We ran r2SCAN+D3(BJ) on NbSc2KO6 (R3, #146) and found that its ⟨ε_∞⟩ is 4.234, its n_avg (long-wavelength limit, mean over directions) is 2.058 and its refractive index difference n_e − n_o is -0.061.

We ran LDA on TiCdTeO6 (P312, #149) and found that its ⟨ε_∞⟩ is 4.931, its n_avg (long-wavelength limit, mean over directions) is 2.221 and its refractive index difference n_e − n_o is -0.318.

We ran GGA-PBEsol on NbAu3Te4 (P-43m, #215) (remark: doubtful) and found that its ⟨ε_∞⟩ is 11.29 and its n_avg (long-wavelength limit, mean over directions) is 3.360.

When Ba3Sc2S6 (I4/mmm) is calculated with GGA-PBEsol (remark: doubtful), the ⟨ε_∞⟩ is 6.068 and the n_avg (long-wavelength limit, mean over directions) is 2.463.

We ran PBEsol+U on TiAg3LiS4 (P-43m, #215) and found that its ⟨ε_∞⟩ is 6.064, its n_avg (long-wavelength limit, mean over directions) is 2.463 and its refractive index difference n_e − n_o is 0.000.

When Be2Cd2Se3Te (Pm) is calculated with SG4 (remark: doubtful), the ⟨ε_∞⟩ is 8.009 and the n_avg (long-wavelength limit, mean over directions) is 2.830.

We ran r²SCAN on AgKB2O4 (Cm, #8) and found that its ⟨ε_∞⟩ is 2.573 and its n_avg (long-wavelength limit, mean over directions) is 1.604.

We ran N12 on strontium silicofluoride (SrSiF6) (Fm-3m, #225) and found that its ⟨ε_∞⟩ is 1.730, its n_avg (long-wavelength limit, mean over directions) is 1.315 and its refractive index difference n_e − n_o is 0.000.

When ScCuS2 (P-421m) is calculated with r2SCAN+D3(BJ) (remark: doubtful), the ⟨ε_∞⟩ is 9.756 and the n_avg (long-wavelength limit, mean over directions) is 3.123.

When ordered Cd0.6Zn0.4Te (I-4m2, #119) is calculated with GGA-PBEsol (remark: doubtful), the ⟨ε_∞⟩ is 9.110 and the n_avg (long-wavelength limit, mean over directions) is 3.018.

We ran r2SCAN+D3(BJ) on Li3Cl2At (Imm2) (+2.4% biaxial strain in the (001) plane, other dimensions held) and found that its ⟨ε_∞⟩ is 2.838 and its n_avg (long-wavelength limit, mean over directions) is 1.685.

We ran GGA-PBEsol on GaAlIn2Se4 (P1, #1) ((001) in-plane biaxial strain of +1.6%) (remark: doubtful) and found that its ⟨ε_∞⟩ is 11.49 and its n_avg (long-wavelength limit, mean over directions) is 3.389.

We ran GGA-PBEsol on CsRbK4Te2H2 (I4/mmm) (-4.5% uniaxial strain along [110], other dimensions held) and found that its ⟨ε_∞⟩ is 4.137 and its n_avg (long-wavelength limit, mean over directions) is 2.034.

We ran GGA-PBEsol on SrAgO2 (C2/m) (+1.2% uniaxial strain along [001]) (remark: doubtful) and found that its ⟨ε_∞⟩ is 10.64 and its n_avg (long-wavelength limit, mean over directions) is 3.261.

We ran r²SCAN on Cd5HgS3Se3 (P3m1, #156) (remark: doubtful) and found that its ⟨ε_∞⟩ is 6.761 and its n_avg (long-wavelength limit, mean over directions) is 2.600.

We ran r²SCAN on Au2KRbC4 (I4/mmm, #139) and found that its ⟨ε_∞⟩ is 3.831, its n_avg (long-wavelength limit, mean over directions) is 1.957 and its refractive index difference n_e − n_o is 0.840.

When AlKS2 (Ama2, #40) is calculated with SG4, the ⟨ε_∞⟩ is 3.191 and the n_avg (long-wavelength limit, mean over directions) is 1.786.

We ran GGA-PBEsol on B3As2Sb (Imm2, #44) ((010) in-plane biaxial strain of -1.2%) (remark: doubtful) and found that its ⟨ε_∞⟩ is 10.48, its lattice thermal conductivity at 300 K, averaged over x, y and z is 276.7 W/(m·K), its average κ_L at 300 K (isotopically pure) is 330.2 W/(m·K) and its n_avg (long-wavelength limit, mean over directions) is 3.237.

We ran GGA-PBEsol on Mg4Se3O5 (R3, #146) and found that its ⟨ε_∞⟩ is 6.445 and its n_avg (long-wavelength limit, mean over directions) is 2.539.

When HgBaSe2 (Amm2, #38) is calculated with EV93, the ⟨ε_∞⟩ is 6.665 and the n_avg (long-wavelength limit, mean over directions) is 2.582.

We ran GGA-PBEsol on Ba6GeO8 (Fm-3m, #225) (remark: doubtful) and found that its ⟨ε_∞⟩ is 4.177 and its n_avg (long-wavelength limit, mean over directions) is 2.044.

When CdInGaSe2Te2 (C2) is calculated with GGA-PBEsol (remark: doubtful), the ⟨ε_∞⟩ is 9.059 and the n_avg (long-wavelength limit, mean over directions) is 3.010.

When IrAsSe (P213, #198) is calculated with N12, the ⟨ε_∞⟩ is 17.10, the n_avg (long-wavelength limit, mean over directions) is 4.135 and the refractive index difference n_e − n_o is 0.000.

We ran GGA-PBEsol on K2PoI6 (I4/m, #87) and found that its ⟨ε_∞⟩ is 5.765 and its n_avg (long-wavelength limit, mean over directions) is 2.401.

When Ag3NaK4O4 (I-42m, #121) is calculated with r²SCAN (remark: doubtful), the ⟨ε_∞⟩ is 4.553 and the n_avg (long-wavelength limit, mean over directions) is 2.134.

We ran EV93 on Sr2Zr3O8 (C2/m) and found that its ⟨ε_∞⟩ is 3.771 and its n_avg (long-wavelength limit, mean over directions) is 1.942.

We ran GGA-PBEsol on InCd2NaSeS3 (Cm, #8) (remark: doubtful) and found that its ⟨ε_∞⟩ is 5.755 and its n_avg (long-wavelength limit, mean over directions) is 2.399.

When HfIn2MgO6 (R3, #146) is calculated with EV93, the ⟨ε_∞⟩ is 4.065, the n_avg (long-wavelength limit, mean over directions) is 2.016 and the refractive index difference n_e − n_o is -0.057.

We ran GGA-PBEsol on Ca4TeSeF4 (Cmmm, #65) (remark: doubtful: it relaxed to a cell whose proportions differ from the given one's by over 8%) and found that its ⟨ε_∞⟩ is 4.767 and its n_avg (long-wavelength limit, mean over directions) is 2.183.

We ran GGA-PBEsol on W2MoN6 (C222, #21) (under an applied pressure of 0.5 GPa) (remark: doubtful) and found that its ⟨ε_∞⟩ is 11.92 and its n_avg (long-wavelength limit, mean over directions) is 3.452.

When cubic boron monoarsenide (F-43m, #216) is calculated with HLE16, the ⟨ε_∞⟩ is 9.108, the n_avg (long-wavelength limit, mean over directions) is 3.018 and the refractive index difference n_e − n_o is 0.000. Measurements on BAs (F-43m) find a refractive index of 3.04 (zincblende, at 908 nm).

We ran r2SCAN+D3(BJ)-ATM on hafnium(IV) sulfide (HfS2) (C2/m, #12) and found that its ⟨ε_∞⟩ is 8.413 and its n_avg (long-wavelength limit, mean over directions) is 2.901. In the lab, HfS2 (P-3m1) shows an electronic permittivity of 6.3 (in the basal plane, FTIR micro-reflectance) and a refractive index of 2.49.